Calculated properties

Within HSE06, Ca(SCN)2·4H2O (space group P3221) is found to have an ion-clamped dielectric constant of 2.62, a refractive index of 1.62, an optical birefringence of 0.007, a below-bandgap Fresnel reflectance of 0.056 and an electronic polarizability of 18.5 Å³ per formula unit. Within r2SCAN, calcite-type InBO3 (space group R-3c) is found to have an ion-clamped dielectric constant of 3.42, an ε_ion of 6.02, a refractive index of 1.85, an optical birefringence of 0.109, a below-bandgap Fresnel reflectance of 0.089 and an electronic polarizability of 5.60 Å³ per formula unit. As measured, InBO3 (R-3c) has a refractive index of 1.7717 (at 643.8 nm, along c, minimum-deviation prism). Within r2SCAN, SmOF (space group Pnma) is found to have an ion-clamped dielectric constant of 3.56, an ε_ion of 12.1, a refractive index of 1.89, an optical birefringence of 0.007, a below-bandgap Fresnel reflectance of 0.095 and an electronic polarizability of 4.36 Å³ per formula unit. In experiments on SmOF (phase not stated), the refractive index is 1.82 (at 589 nm). CuAuSe4 (space group P21/m) was studied in r2SCAN, where its ion-clamped dielectric constant equals 16.1, its ε_ion equals 1.64, its refractive index equals 4.01, its optical birefringence equals 0.906, its below-bandgap Fresnel reflectance equals 0.361 and its electronic polarizability equals 27.0 Å³ per formula unit. CsLiN2H4S2O6 (space group P-1) was studied in HSE06, where its ion-clamped dielectric constant equals 2.27, its refractive index equals 1.51, its optical birefringence equals 0.011, its below-bandgap Fresnel reflectance equals 0.041 and its electronic polarizability equals 14.4 Å³ per formula unit. Within r2SCAN and r2SCAN+rVV10, Ca5Al2Sb6 (space group Pbam) is found to have an ion-clamped dielectric constant of 11.8, an ε_ion of 5.96, a refractive index of 3.44, an optical birefringence of 0.344, a below-bandgap Fresnel reflectance of 0.302 and an electronic polarizability of 70.3 Å³ per formula unit. Within HSE06, Cu2WO5 (space group C2/m) is found to have an ion-clamped dielectric constant of 3.81, a refractive index of 1.95, an optical birefringence of 0.134, a below-bandgap Fresnel reflectance of 0.104 and an electronic polarizability of 12.4 Å³ per formula unit. Within r2SCAN, CaLaF5 (space group C2/c) (remark: has imaginary modes) is found to have an ion-clamped dielectric constant of 2.46, a refractive index of 1.57, an optical birefringence of 0.039, a below-bandgap Fresnel reflectance of 0.049, an electronic polarizability of 7.74 Å³ per formula unit and a highest LO frequency of the IR-active modes of 491 1/cm. Ni(O2)2F2 (space group Pca21) was studied in r2SCAN+rVV10 and HSE06, where its ion-clamped dielectric constant equals 2.46, its ε_ion equals 0.92, its refractive index equals 1.57, its optical birefringence equals 0.183, its below-bandgap Fresnel reflectance equals 0.049 and its electronic polarizability equals 6.99 Å³ per formula unit. Within r2SCAN, LiGaSi2O6 clinopyroxene (space group C2/c) is found to have an ion-clamped dielectric constant of 2.92, an ε_ion of 5.92, a refractive index of 1.71, an optical birefringence of 0.013, a below-bandgap Fresnel reflectance of 0.068 and an electronic polarizability of 9.46 Å³ per formula unit. Within r2SCAN+rVV10 and HSE06, C8H4MnO4 (space group P2/c) is found to have an ion-clamped dielectric constant of 3.06, a refractive index of 1.75, an optical birefringence of 0.340, a below-bandgap Fresnel reflectance of 0.074, an electronic polarizability of 16.8 Å³ per formula unit and a highest LO frequency of the IR-active modes of 3202 1/cm. Cu2MgCr4S8 (space group R-3m) was studied in r2SCAN and HSE06, where its ion-clamped dielectric constant equals 8.45, its ε_ion equals 4.60, its refractive index equals 2.91, its optical birefringence equals 0.007, its below-bandgap Fresnel reflectance equals 0.238 and its electronic polarizability equals 42.9 Å³ per formula unit.